{"compound": "CuAgIn5Sn", "space_group": "P4mm, #99", "system": "periodic 2/2 multilayer", "method": "r²SCAN", "average volume per atom [Å3/atom]": 22.7}
{"compound": "AgGaTe2", "space_group": "P3m1", "method": "PET-MAD-S 1.6 (machine-learned potential)", "average volume per atom [Å3/atom]": 31.4, "measured": "AgGaTe2 (I-42d): volume = 29.51 Å³/atom (diffraction)"}
{"compound": "PdBrCl", "space_group": "R3m, #160", "system": "periodic 1/1 multilayer", "method": "vdW-DF-cx", "average volume per atom [Å3/atom]": 21.7}
{"compound": "NiPtFe2", "space_group": "P4/mmm, #123", "system": "periodic 2/2 multilayer", "method": "SevenNet-0 (machine-learned potential)", "average volume per atom [Å3/atom]": 12.6}